compound & space group & case & functional & remark & ionization energy [eV] & experimental value \\
\hline
wurtzite ZnTe & P6$_{3}$mc & (11$\bar{2}$0)-oriented surface, 8.5 Å thick film & r2SCAN+D3(BJ) & - & 5.6 & ZnTe (F-43m): ionisation energy 5.79 eV \\
B$_{3}$PN$_{2}$ & - & isolated sheet & GGA-PBEsol & - & 4.7 & - \\
KAlF4 & I-4m2 & (100) surface, 18.3 Å film & GGA-PBEsol & - & 8.8 & - \\
cubic SrF$_{2}$ & Fm$\bar{3}$m & (111)-oriented surface, 10.0 Å thick film & PBE+D4 & - & 7.7 & SrF2 (Fm-3m): ionisation energy 10.96 eV (printed as work function, Fermi energy plus half the gap) \\
ordered AlP$_{0.5}$As$_{0.5}$ & P3m1 & (11$\bar{2}$0)-oriented surface, 7.9 Å thick film & HSE06 & - & 6.1 & - \\
hexagonal CdTe & - & (11$\bar{2}$0)-oriented surface, 6.9 Å thick film & HSE06@PBE & - & 5.9 & CdTe (phase not stated): ionisation energy 5.78 eV (p-type, quoted as hole affinity) \\
ordered Ge$_{0.25}$Si$_{0.75}$ & Pmn2$_{1}$ & (100)-oriented surface, film thickness: 7.8 Å, termination: H & GGA-PBEsol & - & 4.6 & - \\
tetragonal zircon BiVO$_{4}$ & I4$_{1}$/amd & (110)-oriented surface, 10.3 Å thick film & GGA-PBEsol & - & 7.7 & - \\
Rb$_{2}$S$_{3}$ & Cmc2$_{1}$ & (100)-oriented surface, 11.0 Å thick film & GGA-PBE & - & 4.5 & - \\
WSSe & - & isolated sheet & HSE06@PBE & doubtful & 6.0 & - \\
TlI & Cmcm & isolated sheet, 3 monolayers & LDA & - & 5.3 & TlI (Cmcm): ionisation energy 5.6 eV (photoelectric emission) \\
GaAlO$_{3}$ & R$\bar{3}$ & (0001)-oriented surface, 8.9 Å thick film & HSE06@PBE & - & 7.9 & - \\
YScO3 & R3c & (11-20) surface, 5.5 Å film & LDA & - & 6.3 & - \\
CuPt-ordered GaAs$_{0.5}$Sb$_{0.5}$ & R3m & (11$\bar{2}$0)-oriented surface, 8.5 Å thick film & PBE+D3 & - & 4.7 & - \\
ordered K$_{0.8}$Na$_{0.2}$Cl & C2/m & (100)-oriented surface, 6.4 Å thick film & LDA & - & 4.7 & - \\
Li$_{2}$SiO$_{3}$ & Cmc2$_{1}$ & (110)-oriented surface, 9.3 Å thick film & HSE06@PBE & - & 7.0 & - \\
B1 CdS & - & (001)-oriented surface, 5.4 Å thick film & LAK & - & 5.6 & CdS (phase not stated): ionisation energy 7.26 eV (photothreshold) \\
zinc-blende SiGe & F-43m & (110) surface, 9.8 Å film, hydrogen-capped & GGA-PBEsol & - & 4.5 & - \\
SnBiSbTe4 & R-3m & sheet, 2 layers & optB86b-vdW & - & 5.0 & - \\
In$_{2}$NP & P3m1 & (11$\bar{2}$0)-oriented surface, 7.8 Å thick film & GGA-PBE & - & 5.3 & - \\
SnPtS$_{4}$ & P2/m & isolated sheet, 2 monolayers & PBE+D3(BJ) & - & 6.1 & - \\
CdCl$_{2}$ & R$\bar{3}$m & isolated sheet, 2 monolayers & LDA & - & 7.9 & - \\
In2GaP3 & I-4m2 & (100) surface, 8.1 Å film & PBE+D3(BJ) & - & 5.2 & - \\
argutite (GeO$_{2}$) & - & (110)-oriented surface, 12.5 Å thick film & PBE+D3(BJ) & - & 7.8 & - \\
ordered Ga$_{0.2}$Al$_{0.8}$As$_{0.6}$Sb$_{0.4}$ & R3m & (11$\bar{2}$0)-oriented surface, 6.3 Å thick film & LDA & - & 5.2 & - \\
WSeTe & P6$_{3}$mc & isolated sheet, 1 layer thick & LDA & doubtful & 5.5 & - \\
rutile TiO2 & P42/mnm & (100) surface, 11.5 Å film & HSE06 & - & 8.7 & TiO2 (P42/mnm): ionisation energy 8.2 eV ((110) face) \\
Ag$_{4}$TiS$_{4}$ & I$\bar{4}$2m & (100)-oriented surface, 11.8 Å thick film & GGA-PBE & - & 5.7 & - \\
β-Ga2O3 & C2/m & (100) surface, 17.9 Å film & WC & - & 7.2 & - \\
ferroelectric LiTaO3 & R3c & (11-20) surface, 7.8 Å film & GGA-PBE & - & 7.0 & - \\
monoclinic Cu$_{2}$SnS$_{3}$ & - & (010)-oriented surface, 17.1 Å thick film & PBE+D3(BJ) & - & 5.0 & Cu2SnS3 (Cc): ionisation energy 5.18 eV (powder, photoemission yield spectroscopy) \\
PbSn3O8 & Cmmm & (010) surface, 10.4 Å film & PBE+D3(BJ) & - & 7.2 & - \\